First-principles data

compound  symmetry  system  measured  functional  remark  result
PtPdTe2Se2  P2/m  -  -  DFT-PBEsol  -  mean Pt-site bond distance (CN = 6) 2.583 Å
Li5TaO5  C2/m  +1.5% uniaxial strain along [100]  -  PET-MAD-S 1.6 (machine-learned potential)  -  mean atomic volume 9.8 Å3/atom
TiGe  F-43m  -  -  PW91  -  ΔH_f 0.41 eV per atom
TaMnC2  Amm2  -  -  PW91  -  total magnetic moment per atom 0.24 μB/atom
PtVTe4  P2/m  -3% biaxial strain in the (001) plane  -  r2SCAN+rVV10  -  total magnetic moment per atom 0.31 μB/atom
ordered Ga0.25Al0.75N  Cm  -  Ga0.25Al0.75N (alloy, wurtzite, P63mc): band gap = 5.25 eV (film, 300 K, deep-UV photoluminescence)  DFT-PBEsol  -  theoretical smallest direct gap 3.456 eV
L12 NiFe3  -  +0.5% uniaxial strain along [001]  -  WC  -  electronic density of states near the Fermi level (within about 0.2 eV) 1.426 states/eV per atom; average Fermi velocity 2.565 10⁵ m/s; spin polarization around the Fermi energy 21.61 %; maximum site-projected spin moment 1.778 μB
NbTaLi2O6  R-3  -  -  GW (G₀W₀@PBE)  -  theoretical VBM–CBM gap 4.16 eV
ordered Ta0.5Nb0.5C  R-3m  at 1.5 GPa  -  DFT-PBEsol  -  volume change -0.443 %
bismuth trichloride  -  2D sheet  -  DFT-HSE06  -  theoretical smallest direct gap 4.259 eV
Al2InP3  P3m1  -  -  DFT-PBEsol  -  mean atomic volume 22.0 Å3/atom
Ta4C3  R3m  -  -  DFT-PBE  -  mean atomic volume 12.4 Å3/atom
Al2NP  R3m  +1% biaxial strain in the (0001) plane  -  PET-OMat-S+D3(BJ) (machine-learned potential)  -  mean atomic volume 15.0 Å3/atom
GaInScN3  P3m1  -  -  DFT-PBEsol  -  incompressibility 203 GPa
Zr2SrBaO6  P4/mmm  -  -  DFT-r2SCAN  -  theoretical VBM–CBM gap 3.81 eV
ordered PbS0.5Se0.5  P2_1/m  -2.4% uniaxial strain along [001]  -  DFT-PBE  -  unit cell dimension a 10.63 Å; lattice constant b 4.359 Å; c-axis length 10.33 Å; volumetric mass density 7.702 g cm⁻³; mean nearest-neighbour distance 3.019 Å; shortest Pb–X distance (X in the first shell) 2.987 Å
cobalt aluminide  Pmm2  -0.75% uniaxial strain along [001]  -  EAM (force field)  doubtful: it relaxed to a cell whose proportions differ from the given one's by over 8%  mean atomic volume 11.9 Å3/atom
1T-titanium diselenide  P-3m1  +2% biaxial strain in the (0001) plane, other dimensions held  -  r2SCAN+D3(BJ)  -  mean nearest-neighbour distance 2.564 Å; shortest Ti–X distance (X in the first shell) 2.564 Å; distance from titanium to the furthest atom in its first coordination sphere 2.564 Å
aluminum nitride  -  -0.8% biaxial strain in the (10-10) plane  -  PET-MAD-S 1.6+D3(BJ) (machine-learned potential)  -  E_strain 1.674 meV atom⁻¹; direction-averaged in-plane stress σ_ip (positive for tension) -3.311 GPa
NbInBa4O8  C2/m  at 12 GPa  -  HSE06@PBE  -  theoretical VBM–CBM gap 4.03 eV
V2Se5  P2/m  at 3 GPa  -  DFT-PBEsol  -  mean atomic volume 23.4 Å3/atom
HgCdCs2H6  Fm-3m  -  -  DFT-PBE  -  electronic density of states near the Fermi level (within about 0.2 eV) 0.126 states/eV per atom
TaMoGe2Si2  Cm  -  -  DFT-PBEsol  -  volumetric mass density 9.061 g cm⁻³; mean nearest-neighbour distance 2.644 Å; unit cell dimension a 8.780 Å; lattice constant b 3.269 Å; c-axis length 6.583 Å; ∠(a, c) of the conventional cell 111.9 °
HfFe2CaO6  R32  at 6 GPa  -  DFT-PBEsol  -  volume change -7.209 %